{"formula": "HfZrO4", "sg": "Cmmm", "xc": "BLYP", "calculated band gap [eV]": 3.38}
{"formula": "GaSb", "case": "uniaxial [110] strain of +1.5%, laterally clamped", "xc": "DFT-LDA", "remark": "doubtful: so small a gap may close between the k-points", "calculated band gap [eV]": 0.02, "experiment": "unstrained GaSb (F-43m): band gap 0.67 eV"}
{"formula": "high cristobalite (SiO2)", "xc": "HSEsol", "calculated band gap [eV]": 7.24, "experiment": "SiO2 (amorphous): band gap 8.9 eV (approximate)"}
{"formula": "CuBiO2", "sg": "Pnma", "xc": "HSE06+D3(BJ)", "calculated band gap [eV]": 1.53}
{"formula": "Cu2PbSnTe4", "sg": "I-4", "case": "+2.4% equibiaxial strain in (100), other strain components zero", "xc": "DFT (PBEsol)", "calculated band gap [eV]": 0.00}
{"formula": "B1 LiH", "case": "-2% isotropic strain within the (111) plane", "xc": "DFT (PBE)", "calculated band gap [eV]": 2.93}
{"formula": "ZrSnTe4", "sg": "P-3m1", "case": "-0.5% biaxial strain in the (0001) plane", "xc": "vdW-DF-cx", "calculated band gap [eV]": 0.00}
{"formula": "MgZn2O3", "sg": "P3m1", "case": "at a pressure of 8 GPa", "xc": "rev-vdW-DF2", "calculated band gap [eV]": 1.34, "experiment": "MgZn2O3 (alloy, P63mc): band gap 3.99 eV (film, optical transmission)"}
{"formula": "SiGe", "sg": "Pmna", "case": "-2% isotropic strain within the (001) plane", "xc": "HSE06 hybrid DFT", "calculated band gap [eV]": 0.79, "experiment": "Si0.5Ge0.5 (alloy, amorphous): optical gap 1.43 eV (film, hydrogenated a-Si,Ge:H, about 50 at.% Ge, magnetron sputtered, Tauc plot)"}
{"formula": "ilmenite-type MnGeO3", "sg": "R-3", "case": "at 15 GPa", "xc": "DFT (PBEsol)", "calculated band gap [eV]": 1.25}
{"formula": "KNbO3", "sg": "Pm-3m", "xc": "GW (G0W0@PBE)", "calculated band gap [eV]": 2.39}
{"formula": "InAg7O4", "sg": "C2/m", "case": "+2.25% biaxial strain in the (001) plane, other dimensions held", "xc": "DFT (PBEsol)", "calculated band gap [eV]": 0.00}